{"compound": "Sc4Al2O", "space_group": "I4/mmm", "method": "DFT-r2SCAN", "atomic volume [A^3/atom]": 19.4}
{"compound": "BiInO3 (bismuth indate)", "space_group": "R3c", "method": "r²SCAN+rVV10", "atomic volume [A^3/atom]": 14.2, "observed": "BiInO3 (Pna21): volume 13.99 Å³/atom (diffraction)"}
{"compound": "CaLaFeMoO6", "space_group": "Pc", "method": "r²SCAN+U", "atomic volume [A^3/atom]": 12.2}
{"compound": "NbIn15As16", "space_group": "I-43m", "method": "r²SCAN+rVV10", "atomic volume [A^3/atom]": 28.0}
{"compound": "Ag24FeSb7O32", "space_group": "P1", "method": "DFT-r2SCAN", "atomic volume [A^3/atom]": 13.7}
{"compound": "ordered MgSe0.5S0.5", "space_group": "R-3m", "method": "DFT-HSE06", "atomic volume [A^3/atom]": 18.9}
{"compound": "Ca6Cu2Sn7", "space_group": "C2/m", "method": "DFT-r2SCAN", "atomic volume [A^3/atom]": 26.6, "observed": "volume 26.78 Å³/atom (293 K, diffraction)"}
{"compound": "PtIn16Nb15O48", "space_group": "R3", "method": "r²SCAN+rVV10", "atomic volume [A^3/atom]": 16.3}
{"compound": "Ag2O3 (silver sesquioxide)", "space_group": "Fdd2", "method": "r²SCANh", "atomic volume [A^3/atom]": 12.4, "observed": "volume 12.36 Å³/atom (diffraction)"}
{"compound": "Y24Cu7MoO48", "space_group": "P1", "method": "r²SCAN+U", "atomic volume [A^3/atom]": 13.0}
{"compound": "CsBF4 (cesium fluoborate)", "space_group": "Pnma", "method": "DFT-r2SCAN", "atomic volume [A^3/atom]": 17.7, "observed": "volume 18.12 Å³/atom (diffraction)"}
{"compound": "La16Pd15ZnSb32", "space_group": "I-42m", "method": "r²SCAN+rVV10", "atomic volume [A^3/atom]": 25.6}